Simulation summary

MgScZr in #129 by DFT-r2SCAN -> a 3.239 Å, lattice parameter c 13.38 Å, density 3.797 g/cm^3, average nearest-neighbor distance 3.150 Å
CaZnCdGaAl in #5 by DFT-r2SCAN -> a 5.876 Å, lattice constant b 11.90 Å, lattice parameter c 4.127 Å, density 5.085 g/cm^3, average nearest-neighbor distance 2.706 Å, mean interatomic distance between zinc and its 5 nearest neighbouring atoms 2.714 Å
Ga₄AlP₂As₃ in #160 by DFT-r2SCAN -> a 3.948 Å, lattice parameter c 48.37 Å, density 4.521 g/cm^3, average nearest-neighbor distance 2.399 Å
LaRhAs in #109 by DFT-r2SCAN -> a 4.207 Å, lattice parameter c 14.94 Å, density 7.955 g/cm^3, average nearest-neighbor distance 2.707 Å; vs observed: a = 4.187, c = 14.95 Å (diffraction)
Ga₂AlP₂As in #8, uniaxial [100] strain of +1.6% by DFT-r2SCAN -> a 20.64 Å, lattice constant b 3.895 Å, lattice parameter c 6.781 Å, density 3.936 g/cm^3, average nearest-neighbor distance 2.385 Å, shortest Al nearest-neighbour distance 2.364 Å
Cr3Si-type Nb₃Pt by DFT-r2SCAN -> a 5.169 Å, density 11.40 g/cm^3, average nearest-neighbor distance 2.661 Å; vs observed: a = 5.159 Å (W3O type (cP8), polycrystal, X-ray diffraction), density 11.5 g/cm³
Hg₄SSeTe₂ in #38 by DFT-r2SCAN -> a 4.475 Å, lattice constant b 8.970 Å, lattice parameter c 12.57 Å, density 7.690 g/cm^3, average nearest-neighbor distance 2.678 Å, mean interatomic distance between mercury and its 4 nearest neighbouring atoms 2.739 Å
Ga₇P₂Sb₅ in #160 by DFT-r2SCAN -> a 4.207 Å, lattice parameter c 72.14 Å, density 5.221 g/cm^3, average nearest-neighbor distance 2.524 Å
wurtzite indium nitride, uniaxial [11-20] strain of -2.4% by DFT-r2SCAN -> a 3.552 Å, lattice parameter c 5.755 Å, density 6.924 g/cm^3, average nearest-neighbor distance 2.153 Å, shortest N nearest-neighbour distance 2.153 Å, maximum distance from N to its first-shell neighbors 2.167 Å; vs observed: unstrained InN (P63mc): a = 3.54, c = 5.7 Å, density 6.8 g/cm³ (298 K)
Pb2TeBr2 in C2/m by r2SCAN+rVV10 -> a 7.797 Å, lattice constant b 4.502 Å, lattice parameter c 10.25 Å, density 6.696 g/cm^3, average nearest-neighbor distance 3.087 Å, mean interatomic distance between lead and its 6 nearest neighbouring atoms 3.146 Å
In₂Al₂N₃As in #35, pressure: 1.5 GPa by DFT-r2SCAN -> a 6.810 Å, lattice constant b 7.156 Å, lattice parameter c 5.000 Å, density 5.458 g/cm^3, average nearest-neighbor distance 2.050 Å, shortest N nearest-neighbour distance 1.910 Å
Au₂BrI in #113, uniaxial [110] strain of -0.5% by r2SCAN+D3(BJ) -> a 4.237 Å, lattice parameter c 13.28 Å, density 8.369 g/cm^3, average nearest-neighbor distance 2.520 Å, shortest I nearest-neighbour distance 2.613 Å, maximum distance from I to its first-shell neighbors 2.613 Å